Computed values

crystal, space group, case, functional, average volume per atom [Å³/atom], measured
beta-silicon nitride, -, pressurized to 9 GPa, PBE+D3(BJ), 10.2, "Si3N4 (P63/m) at ambient pressure: volume 10.40 Å³/atom (295 K, diffraction)"
CsAgF3, I4/mcm, +1.6% biaxial strain in the (001) plane, DFT (PBEsol), 17.6, unstrained CsAgF3 (I4/mcm): volume 17.94 Å³/atom (diffraction)
3C-aluminum nitride, -, -, DFT (PBEsol), 10.5, AlN (P63mc): volume 10.43 Å³/atom (diffraction)
tetragonal TeSe, I4/mmm, -, PET-MAD-S 1.6 (machine-learned potential), 27.3, -
tetragonal silver(II) oxide, P4₂/mmc, -, PET-OMAD-S (machine-learned potential), 14.2, AgO (C2/c): volume 13.31 Å³/atom (diffraction)
orthorhombic Cd₂SeSO₈, Amm2, -, DFT (PBE), 14.5, -
SiS2-type beryllium chloride, -, -, MACE-MPA-0+D3(BJ) (machine-learned potential), 22.6, volume 22.58 Å³/atom (diffraction)
Sr2TiSnO6, P4/mmm, at 4 GPa, DFT (LDA), 12.0, -
Mg4SSe3, Pm, -2.4% uniaxial strain along [001], DFT (PBEsol), 25.0, -
monoclinic Sc₂InN₃, C2/m, -, DFT (LDA), 11.3, -
monoclinic Pt₃CoGeSi₃, Pm, -, DFT (PBEsol), 14.3, -
orthorhombic CdZn₃S₂Te₂, Cmm2, "ordered, space group Cmm2", PBE+D3(BJ), 25.3, -